C2H18CoN2O12S2 (P-1): theory against experiment

Volume: calculated: r²SCAN+U+rVV10 8.28 Å³/atom | expt.: 8.62 Å³/atom (293 K, diffraction)